DFT results

formula  symmetry  system  observed  theory  result
GdNi9Ge2  I41/amd  -  -  PBE+U  cell parameter a 9.897 Å; lattice parameter c 6.270 Å
MgTe  Fm-3m  -  MgTe (zincblende, F-43m): band gap = 3.4 eV (direct, low temperature)  GW (G0W0@LDA)  computed smallest direct gap 3.171 eV
TiVO4  I-4m2  +1% uniaxial strain along [001]  -  GGA-PBE  density of states within about 0.2 eV of the Fermi energy 0.552 states/eV per atom; DOS spin polarization near EF 96.09 %; largest atomic spin magnetic moment 0.797 μB; E_strain 0.337 meV per atom; stress along the uniaxial loading direction (positive for tension) 0.896 GPa
HfTa2ZrSi4  Pmm2  +3% biaxial strain in the (001) plane, other dimensions held  -  DFT-LDA  density of states within about 0.2 eV of the Fermi energy 0.442 states/eV per atom; E_strain 33.54 meV per atom; average in-plane normal stress (+ tensile, − compressive) 10.28 GPa
NaLiTaNbO6  R3  -0.8% biaxial strain in the (0001) plane  -  GGA-PBE  (0001) out-of-plane strain 0.487 %
MgNiF4  Cmmm  -  -  HSE06 hybrid DFT  net spin moment 0.3 μ_B/atom
LaYGeI2  R3m  +3% biaxial strain in the (0001) plane, other dimensions held  -  PBE+D3(BJ)  E_strain 14.45 meV per atom; average in-plane normal stress (+ tensile, − compressive) 2.179 GPa
Ru4SiGe  P-6m2  -  -  r2SCAN+rVV10  net spin moment 0.4 μ_B/atom
Ag2Pb  Fm-3m  -  -  PET-OMat-S (machine-learned potential)  formation energy from the elements 0.3 eV per atom
FePtNi2  Pmmm  -  -  WC  density of states within about 0.2 eV of the Fermi energy 1.039 states/eV per atom; average band velocity magnitude at EF 2.651 10⁵ m/s; DOS spin polarization near EF -61.35 %; largest atomic spin magnetic moment 2.913 μB
YNi2B2C  I4/mmm  -  a = 3.528, c = 10.546 Å (polycrystal, X-ray diffraction)  GGA-PBEsol  cell parameter a 3.507 Å; lattice parameter c 10.30 Å; calculated density 6.290 g/cm³; average nearest-neighbor distance 1.847 Å
Mg2ZnO3  P-3m1  +1% biaxial strain in the (0001) plane  -  HSE03  computed smallest direct gap 4.675 eV
Sr2ZrNbO6  P4/mmm  at 4 GPa  -  revPBE  cell volume per atom 14 Å³ per atom
MgTlH3  Pm-3m  -  -  TASK  computed energy gap 2.1 eV
tetragonal perovskite PbTiO3  -  -  electronic permittivity = 7 (300 K), refractive index = 2.668 (ceramic, at 633 nm)  GGA-PBE  lowest zone-center optical phonon frequency (negative if imaginary) 94.91 cm-1; mean electronic dielectric constant ε∞ 6.148; long-wavelength index of refraction (isotropic average) 2.480; optical anisotropy Δn (ne − no) -0.065
SrSnO3  Imma  -  SrSnO3 (Pnma): static permittivity = 12 (ceramic)  GGA-PBEsol  total (electronic + ionic) dielectric constant 19